Simulation summary

tetragonal SrAuIn3 (space group #107), neutral Sr monovacancy / r²SCAN / total magnetic moment change ΔM upon vacancy formation: 0.00 μ_B
tetragonal La4SiO2 (space group #139) / r²SCAN / modulus of elasticity in shear: 43 GPa / Young's modulus: 108 GPa
monoclinic K2FeF5 (space group #12), neutral Fe monovacancy, Fe-rich / r2SCAN+U / formation energy: 11.79 eV
AuSbTe (space group C2/c), (110) surface / r²SCAN / r²SCAN ΔE_ads(H): 0.51 eV / OOH adsorption energy using the regularized-restored SCAN (r²SCAN) functional: 4.304 eV / ΔE(H*) − ΔE(OOH*) computed with r2SCAN: -3.79 eV
rhombohedral La2Cd2Zn15 (space group #166), (01-12) surface plane / r²SCAN / surface energy: 1.16 J/m^2
tetragonal YNiB4 (space group #139), (211) surface plane, no spin / r2SCAN+rVV10 / surface energy: 2.62 J/m^2
orthorhombic lanthanum lutetium oxide / DD-RSH-CAM / bandgap calculated with the DD-RSH-CAM functional: 7.59 eV [expt.: optical gap = 5.6 eV (perovskite)]
orthorhombic Y3O4Br (space group #63) / r2SCAN+U ΔSCF, scaled to measurement / estimated lowest 4f→5d absorption energy of Ce³⁺: 3.41 eV
orthorhombic Y3AgS (space group #62) / r²SCAN / volume per atom: 25.8 Å³/atom
tetragonal LiGdCuTe4 (space group #129) / HSE06 / calculated band gap: 0.00 eV
monoclinic Ca3InV4(PO4)8 (space group #8) / r2SCAN+U / incompressibility: 90 GPa
orthorhombic HfTi3N (space group #31), (010) surface plane / the study of adsorption in HSE06+D4 (starting from r2SCAN's structures) / adsorption energy of hydrogen from HSE06 with the D4 dispersion correction: -1.30 eV / adsorption energy of nitrogen from HSE06 with the D4 dispersion correction: -3.10 eV / hydrogen adsorption energy minus nitrogen adsorption energy using HSE06 with the D4 dispersion correction: 1.80 eV
orthorhombic BiTiNbO6 (space group #33), (110) surface plane / r²SCAN / surface energy: 0.70 J/m^2
Y4C2I5 (space group C2/m) / r2SCAN+rVV10 / modulus of elasticity in shear: 21 GPa / Young's modulus: 54 GPa
rhombohedral SbSiTe3 (space group #148) / HSE06 / calculated band gap: 0.71 eV [expt.: band gap = 0.6 eV (powder, optical absorption edge)]
half-Heusler LiMgP (space group F-43m), (110) surface / the study of adsorption in HSE06 (starting from r2SCAN+rVV10's structures) / HSE06 adsorption energy of CO: -0.28 eV
GdCd5 (space group Cmmm) / r²SCAN / mean E_vac for a set of vacancies: 0.73 eV
tetragonal BaZnBi2 (space group #139), (105) surface plane / r²SCAN / surface energy: 0.44 J/m^2
trigonal ScAl2Ge2 (space group #164) / PBEsol / volumetric mass density: 4.29 g cm⁻³ / energy above the lowest-energy combination of other phases: 36 meV atom⁻¹ / N(EF): 0.35 per eV per atom
orthorhombic Ca2Zn5Si (space group #38), (011) surface plane / r²SCAN / surface energy: 0.95 J/m^2
SnTeS (space group P21/c) / r2SCAN+rVV10, without spin-orbit coupling, over all directions / effective mass of electrons: 0.62 m_0
Sr4CoIr3O12 (space group P-1) / r²SCAN / volume per atom: 12.2 Å³/atom
tetragonal lanthanum orthoniobate (space group #88), (001) surface plane / r²SCAN / ionization potential (IP): 7.14 eV
rock-salt hafnium(III) nitride (space group #225) / r²SCAN / volumetric mass density: 13.80 g cm⁻³ / energy above the lowest-energy combination of other phases: 39 meV atom⁻¹ / E_coh per atom: 7.45 eV/atom / N(EF): 0.30 per eV per atom [expt.: density = 14 g/cm³, cohesive energy = 8.03 eV per atom (NaCl type)]
HfVB4 (space group P6/mmm), dilute Cu solute / r²SCAN / dilute heat of solution of Cu: 0.75 eV / solution energy of Cu referenced to its chemical potential at saturation: 0.75 eV / Cu-induced volume change per dopant atom: -2.8 Å3 / solution enthalpy difference (at saturation minus from the element): 0.00 eV
monoclinic Lu6In5GaO18 (space group #8) / r2SCANh / magnetic moment: 0.00 μ_B/atom
CsCl-type AgCd, (110) surface plane / r²SCAN / surface energy: 0.84 J/m^2
tetragonal Pt3Be2Zn (space group #123) / r²SCAN / E_form: -0.74 eV/atom
tetragonal Zr4NbGa3 (space group #140), (100) surface plane / r²SCAN / surface energy: 1.95 J/m^2
rhombohedral Tl2SnAs2O6 (space group #166) / r2SCAN+rVV10 / magnetic moment: 0.00 μ_B/atom
KNdTe4 (space group P4/nbm) / r2SCAN+rVV10 / volumetric mass density: 5.54 g cm⁻³ / energy above the lowest-energy combination of other phases: -2 meV atom⁻¹
aluminate sodalite Cd4Al6O12Te / r²SCAN / modulus of elasticity in shear: 34 GPa / Young's modulus: 92 GPa